DFT results

scandium monoselenide (#225), on the lattice of LaSe by DFT (PBE) -> N(E) within ~0.2 eV of E$_F$ 1.182 states/eV per atom, mean Fermi velocity ⟨v$_F$⟩ 3.767 10⁵ m/s
D022 titanium trialuminide, at 6 GPa by DFT (PBE) -> N(E) within ~0.2 eV of E$_F$ 0.416 states/eV per atom, mean Fermi velocity ⟨v$_F$⟩ 4.756 10⁵ m/s
B11 ZrAg (#129), at 6 GPa by DFT (PBEsol) -> N(E) within ~0.2 eV of E$_F$ 0.537 states/eV per atom, mean Fermi velocity ⟨v$_F$⟩ 5.173 10⁵ m/s, directionally averaged bare plasma frequency 4.775 eV, ab-plane unscreened plasma frequency 4.891 eV, Drude ħω_p (c-axis component) 4.534 eV, orientation-averaged ρλ product 12.24 10⁻¹⁶ Ω m²
CsCl-type AuZn by DFT (PBE) -> N(E) within ~0.2 eV of E$_F$ 0.245 states/eV per atom, mean Fermi velocity ⟨v$_F$⟩ 14.52 10⁵ m/s, directionally averaged bare plasma frequency 9.335 eV, orientation-averaged ρλ product 8.360 10⁻¹⁶ Ω m²
AlB2-type MgB2 (P6/mmm), at 5 GPa by DFT-LDA -> N(E) within ~0.2 eV of E$_F$ 0.227 states/eV per atom, mean Fermi velocity ⟨v$_F$⟩ 8.498 10⁵ m/s, directionally averaged bare plasma frequency 7.316 eV, ab-plane unscreened plasma frequency 7.425 eV, Drude ħω_p (c-axis component) 7.092 eV, orientation-averaged ρλ product 8.565 10⁻¹⁶ Ω m² [experimental value: MgB2 (P6/mmm): plasma energy 6.3 eV (roughly, along c, from the spectral weight below 1.7 eV, at room temperature, by ellipsometry and reflectivity, on a single crystal); MgB2 (P6/mmm) at ambient pressure: plasma energy 6.3 eV (in the basal plane, 295 K, ellipsometry and reflectivity)]
ZrCu$_2$Al (#225), on the lattice of ZrCu2In by DFT (PBEsol) -> N(E) within ~0.2 eV of E$_F$ 0.340 states/eV per atom, mean Fermi velocity ⟨v$_F$⟩ 6.814 10⁵ m/s
ScAuGe (#186) by DFT (PBE) (remark: doubtful) -> N(E) within ~0.2 eV of E$_F$ 0.175 states/eV per atom
A15 Mo3Al (Pm-3n), at 6 GPa by AM05 -> N(E) within ~0.2 eV of E$_F$ 0.402 states/eV per atom